Calculated properties

Se (selenium) [Pbam, #55] by optB86b-vdW => density of electronic states g(E) within roughly 0.2 eV on either side of the Fermi level 0.494 states/eV per atom, average Fermi velocity 9.661 10⁵ m/s, total-energy difference E − E_P3221 100.7 meV per atom
CrNiAs (chromium nickel arsenide) [P-62m, #189], -3.6% biaxial strain parallel to (0001) by DFT (PBE) => average volume per atom 13.0 Å3/atom [observed: unstrained CrNiAs (P-62m): volume 13.09 Å³/atom (diffraction)]
PtSb2 (platinum diantimonide) [P-3m1, #164] by DFT (PBE) (remark: doubtful) => average volume per atom 24.5 Å3/atom [observed: PtSb2 (Pa-3): volume 22.28 Å³/atom (diffraction)]
La2CH2 [I-4m2, #119] by LAK => formation energy -0.30 eV per atom
BiSb (bismuth antimonide) [R3m, #160] by HSE06 hybrid DFT (remark: doubtful: the gap is so narrow that the bands may be crossed or inverted) => computed band gap 0.08 eV
AuIn5Se8 (gold indium selenide) [F-43m, #216] by r2SCAN meta-GGA => formation energy -0.60 eV per atom
LaAu intermetallic [Cmcm, #63] by DFT (PBE) => formation energy -0.77 eV per atom
MnN (manganese mononitride) [Fm-3m, #225] by PET-OMat-S (machine-learned potential) => average volume per atom 8.4 Å3/atom
D03 Ni3Sn by PET-OMat-S (machine-learned potential) (remark: without LO-TO splitting) => maximum zone-center phonon frequency (no LO-TO splitting) 230 1/cm
BaPbTi2O6 (barium lead titanium oxide) [Amm2, #38], at 3 GPa by DFT (PBEsol) => unit cell dimension a 7.826 angstrom, unit-cell edge length b 5.588 angstrom, length of lattice vector c 5.622 angstrom, ρ 7.243 g cm⁻³, average nearest-neighbor distance 2.038 angstrom, minimum first-shell coordination distance d_min of Pb 2.493 angstrom
Ti6AlSiC4 [P-6m2] by DFT (PBE) => average volume per atom 12.4 Å3/atom
LiHfZr2 [Pmm2] by SCAN => density of electronic states g(E) within roughly 0.2 eV on either side of the Fermi level 1.159 states/eV per atom, average Fermi velocity 2.536 10⁵ m/s
Ga3As2Sb [P3m1, #156], with the lattice vectors of In3As2Sb by r2SCAN meta-GGA => density of electronic states g(E) within roughly 0.2 eV on either side of the Fermi level 0.043 states/eV per atom, G_VRH 27.51 GPa, Hill-averaged Young's modulus 55.24 GPa, elastic tensor component C11 55.99 GPa, elastic tensor component C12 1.31 GPa, elastic tensor component C13 -1.96 GPa
TiMo intermetallic [Cmmm, #65] by DFT (PBE) => density of electronic states g(E) within roughly 0.2 eV on either side of the Fermi level 1.207 states/eV per atom, average Fermi velocity 4.422 10⁵ m/s, G_VRH 42.58 GPa, Hill-averaged Young's modulus 118.2 GPa
AuAl intermetallic [Cmmm, #65] by r2SCAN meta-GGA => density of electronic states g(E) within roughly 0.2 eV on either side of the Fermi level 0.202 states/eV per atom, average Fermi velocity 13.67 10⁵ m/s
LiFe5O4F8 [Cmmm, #65] by PBE+U => average volume per atom 11.2 Å3/atom
delta-TiH2 [Fm-3m], at 3 GPa by BLYP => average volume per atom 7.3 Å3/atom [observed: TiH2 (Fm-3m) at ambient pressure: volume 7.25 Å³/atom (diffraction)]
Hf2NbTiO8 (hafnium niobium titanium oxide) [P-42m, #111], +0.75% biaxial strain parallel to (001) by DFT-LDA (remark: doubtful) => density of electronic states g(E) within roughly 0.4 eV on either side of the Fermi level 0.375 states/eV per atom
Na2TaNbO6 [R3] by AM05 (remark: doubtful: the k-points may have missed a band edge, or a crossing of bands) => conduction-band effective mass 2.79 m₀
Na3TaNb2O9 (sodium tantalum niobium oxide) [Cm, #8] by r2SCAN meta-GGA => computed band gap 2.52 eV
La2MoN2O2 [P-6m2, #187] by HSE06+D3(BJ) => magnetic moment per atom 0.22 μ_B/atom
LiAgSe (lithium silver selenide) [P4/nmm, #129], -2% biaxial strain parallel to (001) by DFT-LDA => computed band gap 0.00 eV
ordered Ga0.5Al0.5Bi [P3m1, #156], [0001] axis strained uniaxially by -3% by DFT (PBEsol) => density of electronic states g(E) within roughly 0.2 eV on either side of the Fermi level 0.054 states/eV per atom, strain energy 7.118 meV per atom, applied uniaxial stress (σ > 0 for tension) -2.366 GPa
ordered Na0.75Li0.25S [P-6m2, #187], [0001] axis strained uniaxially by -3% by DFT (PBEsol) => strain energy 3.089 meV per atom, applied uniaxial stress (σ > 0 for tension) -1.569 GPa
Mg3ZnSi2O8 [R-3m, #166] by DFT (PBEsol) (remark: doubtful) => harmonic average of the effective mass of holes over crystal directions 1.373 m₀
La2LuAl3O9 (lanthanum lutetium aluminum oxide) [Cmmm, #65] by MACE-MPA-0 (machine-learned potential) => average volume per atom 10.7 Å3/atom
rock-salt scandium monosulfide [Fm-3m, #225] by DFT (PBEsol) => density of electronic states g(E) within roughly 0.2 eV on either side of the Fermi level 0.508 states/eV per atom, average Fermi velocity 7.530 10⁵ m/s
InGaPAs [P-4m2, #115] by DFT (PBEsol) => unit cell dimension a 4.068 angstrom, length of lattice vector c 11.58 angstrom, ρ 5.033 g cm⁻³, average nearest-neighbor distance 2.468 angstrom, minimum first-shell coordination distance d_min of Ga 2.403 angstrom, largest Ga–ligand distance in the first coordination shell 2.463 angstrom
MgS (magnesium sulphide) [P6_3mc, #186] by PET-OMAD-S (machine-learned potential) => average volume per atom 22.5 Å3/atom [observed: MgS (Fm-3m): volume 17.61 Å³/atom (diffraction)]
FeNiO2 (iron nickel oxide) [R-3m, #166] by DFT (PBEsol) => density of electronic states g(E) within roughly 0.4 eV on either side of the Fermi level 0.925 states/eV per atom, spin polarisation of the electronic states near the Fermi level -70.46 %, largest local spin magnetic moment μ_spin 3.600 μB
PbBeSSe [P63mc] by HSE06@PBE => computed band gap 0.78 eV
Pb2AlNbO6 (lead aluminum niobium oxide) [P4/mmm, #123], +2% biaxial strain parallel to (001) by DFT (PBE) => average volume per atom 12.8 Å3/atom